PW91 run on ordered HfSi0.5Ge0.5 [Pmmm, #47] finished: density of states within about 0.2 eV of the Fermi level = 0.439 states/eV per atom
LDA run on ordered Si0.5Ge0.5 [P-6m2, #187] finished: elastic constant C33 = 203.1 GPa, elastic constant C44 = 47.93 GPa, Poisson's ratio (Hill average) = 0.211, Vickers hardness (empirical estimate) = 9.250 GPa, longitudinal speed of sound in a polycrystal = 6.419 km/s, transverse speed of sound in a polycrystal = 3.884 km/s
BLYP run on cubic perovskite AlLaO3, at a pressure of 9 GPa finished: volume = 11 Å³/atom; vs experiment: AlLaO3 (Pm-3m) at ambient pressure: volume = 11.11 Å³/atom (diffraction)
EAM (force field) run on TaTi [Pm-3m, #221] finished: energy relative to the P-6m2 structure = -9.84 meV/atom
WC run on Sn2Ag3In2 [C2/m, #12] finished: calculated band gap = 0.0 eV
PBE run on ordered Sr0.5Ca0.5Zr0.5Ti0.5O3 [P4/n, #85], +2.4% [110] uniaxial strain finished: lattice constant c = 8.073 Å, density = 4.631 g/cm³, mean distance to the nearest neighbour = 2.100 Å, shortest distance from Sr to its first shell of neighbours = 2.599 Å, longest distance from Sr to its first shell of neighbours = 2.844 Å, mean transverse strain = -0.475 %
PET-MAD-S 1.6 (machine-learned potential) run on Ti2ZrN3 [P-3m1, #164], (0001)-plane biaxial strain: +1.5% finished: volume = 11 Å³/atom
GFN1-xTB (tight binding) run on BP [P-6m2, #187], (0001)-plane biaxial strain: -2% finished: lowest optical phonon at the zone centre (negative if imaginary) = -301.0 cm⁻¹
r2SCAN run on B2 CoAl [Pm-3m] finished: bulk modulus = 202 GPa; vs experiment: bulk modulus = 162 GPa
r2SCAN run on hexagonal WSi2, +2.25% (10-10) biaxial strain, out-of-plane dimension fixed finished: calculated smallest direct gap = 0.721 eV
PBEsol run on ordered ZnIn0.5Al1.5O4 [Cm, #8] finished: volume = 10 Å³/atom
PBE run on AlGaAu [F-43m, #216] finished: volume = 19 Å³/atom